How well do first-principles methods describe CeRu2As2 (I4/mmm)?

Lattice constant a: expt.: 4.17 Å (300 K, powder XRD) | calculated: GGA-PBEsol 4.142 Å
Net moment: expt.: 0.234 μB (saturation moment per atom, powder, in a saturating field, along c, 2 K, high-field magnetisation along the easy axis) | calculated: DFT-LDA 0.048 μB/atom; PBEsol+SOC 0.085 μB/atom; r2SCAN-L 0.164 μB/atom; HSE 0.179 μB/atom; r²SCAN 0.124 μB/atom; OFR2 0.158 μB/atom; GGA-PBEsol 0.076 μB/atom
Lattice constant c: expt.: 10.387 Å (300 K, powder XRD) | calculated: GGA-PBEsol 10.21 Å